compound, symmetry, system, experimental value, functional, remark, result
HfOS, F-43m, -, -, GGA-PBE, -, volume 16 Å³/atom
Ga₄N₃Cl₃, -, nanosheet, -, HSE06@PBE, doubtful, E_vac − E_VBM 7.5 eV
ordered Si₀.₅Ge₀.₅, #11, "(001)-plane biaxial strain: +2%, cell clamped out of plane", -, r²SCAN, -, lowest q = 0 optical phonon frequency ν_opt (minus sign if imaginary) 91.48 cm⁻¹
InAlP2, P-4m2, +1.6% uniaxial strain along [001], -, GFN1-xTB (tight binding), -, elastic strain energy 0.980 meV atom⁻¹; uniaxial stress (tension positive) 0.837 GPa
ordered Sn₀.₅Si₀.₅O₂, #82, -, -, revPBE, doubtful, directional harmonic mean hole mass ⟨1/mh*⟩⁻¹ 4.808 m₀
CdZnS2, P3m1, -, -, GGA-PBEsol, -, formation enthalpy -0.7 eV atom⁻¹
TaHfC₂, #123, -, -, GGA-PBEsol, without LO-TO splitting, highest optical phonon frequency at Γ 644 cm⁻¹
NbCrS₄, #65, "(001)-plane biaxial strain: -2.25%, cell clamped out of plane", -, DFT-LDA, -, magnetization M 0.3 μ_B/atom
Ta₃Si₅, #47, -, -, PET-OMat-S (machine-learned potential), -, volume 15 Å³/atom
Mn₂YBaO₅, #123, uniaxial [001] strain of -2.4%, unstrained Mn2YBaO5 (P4/nmm): volume = 13.08 Å³/atom (diffraction), GGA-PBEsol, not the ground state, volume 12 Å³/atom
ilmenite-type ZnGeO3, R-3, -0.5% biaxial strain in the (10-10) plane, -, PET-OMAD-S (machine-learned potential), -, volume 10 Å³/atom
CdHgSSe, R3m, "+2.4% uniaxial strain along [0001], other dimensions held", -, GGA-PBEsol, without LO-TO splitting, highest optical phonon frequency at Γ 244 cm⁻¹
AlGa₂LuO₆, #8, -, -, HSE06@PBE, -, "calculated direct gap Eg,dir 4.776 eV"
ScY, #187, -, -, GGA-PBEsol, -, density of states within about 0.2 eV of the Fermi energy 1.902 states/eV per atom; Fermi-surface average of vF 2.609 10⁵ m/s
Sr₂KAsI₂, #187, -, -, GGA-PBEsol, without LO-TO splitting, highest optical phonon frequency at Γ 176 cm⁻¹
Co₄B₃, #15, "under uniaxial strain of +3% in the [010] direction, other dimensions fixed", -, GGA-PBEsol, -, magnetization M 0.1 μ_B/atom
SbSBr, #62, (010) plane strained biaxially by +2%, -, PBE+D3(BJ), -, directional harmonic mean hole mass ⟨1/mh*⟩⁻¹ 0.814 m₀; elastic strain energy 2.290 meV atom⁻¹; average in-plane stress (σxx + σyy)/2 (tensile > 0) 0.722 GPa
TiWO₄, #65, -, -, SevenNet-0 (machine-learned potential), doubtful: it relaxed to a cell whose proportions differ from the given one's by over 8%, incompressibility 214 GPa
Sn4GeSi3, R3m, +1% biaxial strain in the (0001) plane, -, GGA-PBE, -, calculated energy band gap 0.0 eV
B6P, R-3m, at 3 GPa, "B6P (boron carbide type, R-3m) at ambient pressure: density = 2.599 g/cm³ (300 K, pycnometric); B6P (rhombohedral, R-3m) at ambient pressure: a = 5.984, c = 11.85 Å (hexagonal axes)", GGA-PBE, -, lattice parameter along the a axis 5.964 Å; length of lattice vector c 11.78 Å; density ρ 2.632 g cm⁻³; nearest-neighbor distance averaged over all atoms 1.759 Å; d_min(B–first shell) 1.729 Å; longest B bond length in the first coordination shell 1.907 Å
MoZrSe₃Te, #156, -, -, optB88-vdW, -, volume 25 Å³/atom
SrC₂-II, -, -, -, rSCAN, -, me* 0.52 m₀
YGaP₂, #156, -, -, GGA-PBE, -, lowest q = 0 optical phonon frequency ν_opt (minus sign if imaginary) 45.14 cm⁻¹
hcp Au, -, shear strain of +5.4% between the [11̄00] and [0001] directions, -, EAM (force field), -, lowest q = 0 optical phonon frequency ν_opt (minus sign if imaginary) 46.92 cm⁻¹